First-principles data

rutile FeF2 in P42/mnm
functional: BLYP
formation energy: -2.08 eV atom⁻¹
observed: formation enthalpy = -711.3 kJ/mol (298 K)

antimony selenoiodide in Pnma, orthorhombic
functional: HSE06, corrected for spin-orbit coupling
formation energy: -0.33 eV atom⁻¹
observed: formation enthalpy = -77.31 kJ/mol, or -0.2671 eV/atom (powder, 298 K, electromotive force)

Li2TiGeO5 in P4/nmm
functional: RPBE
formation energy: -2.19 eV atom⁻¹

Ca3LiO6Os in R-3c, rhombohedral
functional: SCAN
formation energy: -2.54 eV atom⁻¹

gallium trifluoride in R-3c, rhombohedral
functional: HSE06
formation energy: -2.79 eV atom⁻¹
observed: formation enthalpy = -1175 kJ/mol, or -3.045 eV/atom

B1 rubidium hydride
functional: vdW-DF-cx
formation energy: -0.24 eV atom⁻¹
observed: formation enthalpy = -54.4 kJ/mol (298 K)

Co2Sc in Fd-3m, cubic
functional: r2SCAN
formation energy: -0.28 eV atom⁻¹
observed: formation enthalpy = -97.49 kJ/mol (powder, direct synthesis calorimetry)

β-germanium(IV) nitride in P6_3/m, hexagonal
functional: r2SCAN-L
formation energy: -0.08 eV atom⁻¹
observed: Ge3N4 (phase not stated): formation enthalpy = -15.1 kcal/mol (298 K)

Li2EuGeS4 in I-42m
functional: PBE+D3
formation energy: -1.32 eV atom⁻¹

pyrite-type RuS2 in Pa-3
functional: r2SCAN0
formation energy: -0.92 eV atom⁻¹
observed: formation enthalpy = -206 kJ/mol

millerite (NiS) in R3m
functional: MACE-MPA-0 (a learned potential that was trained on PBE), at its own relaxed structure and not DFT's
formation energy: -0.35 eV atom⁻¹
observed: formation enthalpy = -82 kJ/mol (millerite, 298.15 K)

B3Cr5 in I4/mcm, tetragonal
functional: PBE
formation energy: -0.42 eV atom⁻¹
observed: formation enthalpy = -248.9 kJ/mol (tetragonal, 298 K)

samarium chromite in Pnma, orthorhombic
functional: revPBE+D3
formation energy: -2.74 eV atom⁻¹

TiS3 in P21/m
functional: B3LYP
remark: it relaxed far from the starting structure
formation energy: -1.07 eV atom⁻¹

praseodymium hexaboride in Pm-3m, cubic
functional: r2SCAN0
formation energy: -0.57 eV atom⁻¹

Be4H2O9Si2 in Cmc2_1, orthorhombic
functional: PBEsol
formation energy: -2.54 eV atom⁻¹